Li2TiGeO5 (P4/nmm): calculated and measured properties

Lattice constant c. Calculations give 4.432 Å with r2SCAN meta-GGA, 4.422 Å with r²SCANh, 4.42 Å with DFT (PBEsol), 4.39 Å with r²SCAN+rVV10, 4.27 Å with DFT-LDA, 4.579 Å with BLYP, 4.381 Å with r²SCAN+D3, 4.387 Å with r²SCAN0, 4.456 Å with HSE06 hybrid DFT, 4.495 Å with B3LYP, 4.537 Å with DFT (PBE), 4.331 Å with HSE06+D3, 4.451 Å with PBE0 and 4.424 Å with PBE+D3. In the lab it is 4.437 Å (X-ray powder diffraction).

Lattice constant a. Calculations give 6.572 Å with DFT-LDA, 6.623 Å with PBE+D3, 6.685 Å with revPBE, 6.591 Å with HSE06 hybrid DFT, 6.561 Å with HSEsol, 6.603 Å with r2SCAN meta-GGA, 6.608 Å with DFT (PBEsol), 6.584 Å with r²SCANh, 6.653 Å with DFT (PBE), 6.591 Å with PBE0, 6.704 Å with BLYP, 6.568 Å with r²SCAN0, 6.591 Å with r²SCAN+D3 and 6.638 Å with B3LYP. In the lab it is 6.611 Å (X-ray powder diffraction).